Calculated properties

| Compound | Space group | Case | Method | Remark | Volume [Å³/atom] | expt. |
|---|---|---|---|---|---|---|
| zinc-blende CdS | F-43m | - | DFT (PBEsol) | - | 24.7 | volume 24.81 Å³/atom (diffraction) |
| TiWTaAl | F-43m | - | DFT (PBEsol) | - | 16.0 | - |
| trigonal AuAg2In | P3m1, no. 156 | - | RPBE | - | 20.3 | - |
| NiAs-type PdSb | - | - | r2SCAN meta-GGA | - | 20.6 | volume 20.10 Å³/atom (diffraction) |
| trigonal HfWN | P3m1, no. 156 | - | r2SCAN meta-GGA | - | 13.6 | - |
| Li2MgZnAs2 | P-4m2 | - | PBEsol+D3 | - | 18.0 | - |
| zinc-blende ZnS | F-43m | +3% biaxial strain in the (001) plane | DFT (PBEsol) | - | 19.6 | unstrained ZnS (F-43m): volume 19.78 Å³/atom (diffraction) |
| tetragonal In3P2N | I-4m2, no. 119 | - | DFT (PBEsol) | - | 21.7 | - |
| BeZnSe2 | R3m | +1% biaxial strain in the (0001) plane | DFT (PBEsol) | - | 19.9 | - |
| zincblende LiBr | - | - | r2SCAN meta-GGA | doubtful | 24.8 | LiBr (Fm-3m): volume 20.81 Å³/atom (diffraction) |
| tetragonal NiRu | P4/mmm, no. 123 | - | r2SCAN meta-GGA | - | 12.0 | - |
| B2 VMn | - | - | DFT (PBE) | - | 11.9 | volume 12.19 Å³/atom (diffraction) |
| rutile GeO2 | - | (001)-plane biaxial strain: -1.2% | PBE+D3(BJ) | - | 9.4 | unstrained GeO2 (P42/mnm): volume 9.22 Å³/atom (diffraction) |
| antifluorite Rb2O | - | - | DFT (PBEsol) | - | 24.9 | volume 25.52 Å³/atom (diffraction) |
| perovskite-type ScRh3B | - | - | DFT-LDA | - | 13.2 | volume 13.56 Å³/atom (diffraction) |
| rocksalt NaI | - | - | DFT (PBE) | - | 34.9 | volume 33.90 Å³/atom (diffraction) |
| rhombohedral RuNbCN | R3m, no. 160 | - | r2SCAN meta-GGA | - | 10.7 | - |
| trigonal Nb4Al2CN | P-3m1, no. 164 | - | DFT-LDA | - | 13.8 | - |
| wurtzite MgO | - | - | RPBE | - | 12.5 | MgO (Fm-3m): volume 9.34 Å³/atom (diffraction) |
| ZnAl2O4 spinel | - | uniaxially strained by +0.8% along [001] | PET-OMat-S (machine-learned potential) | - | 9.8 | unstrained ZnAl2O4 (Fd-3m): volume 9.46 Å³/atom (diffraction) |
| antiperovskite Sr3NSb | Pm-3m | - | PET-OMAD-S (machine-learned potential) | - | 27.0 | - |
| rocksalt NbC | Fm-3m, no. 225 | uniaxially strained by +1.2% along [110] | DFT (PBEsol) | - | 11.1 | unstrained NbC (Fm-3m): volume 11.16 Å³/atom (diffraction) |
| rocksalt ZrN | Fm-3m, no. 225 | - | DFT (PBEsol) | - | 11.8 | volume 11.99 Å³/atom (diffraction) |
| hexagonal TaNbP2 | P-6m2, no. 187 | - | DFT (PBE) | - | 16.0 | - |
| cubic CsAu | Pm-3m, no. 221 | - | DFT (PBEsol) | - | 35.7 | volume 38.60 Å³/atom (293 K, diffraction) |
| scheelite-type SrWO4 | - | - | PET-OMAD-S (machine-learned potential) | - | 14.4 | - |
| phi-AgIn2 | - | - | revPBE | - | 24.1 | volume 22.17 Å³/atom (diffraction) |
| tetragonal MoGeSi | P4/nmm, no. 129 | - | DFT (PBEsol) | - | 14.1 | - |
| HfNbSi2 | R-3m | - | DFT (PBEsol) | - | 17.5 | - |
| B1 CaTe | - | pressure: 1 GPa | rev-vdW-DF2 | - | 31.1 | CaTe (Fm-3m) at ambient pressure: volume 31.93 Å³/atom (diffraction) |
| tetragonal PdRh | P4/mmm, no. 123 | - | r2SCAN+rVV10 | - | 14.2 | - |
| tetragonal CdHgTe2 | P-4m2, no. 115 | - | DFT-LDA | - | 33.4 | - |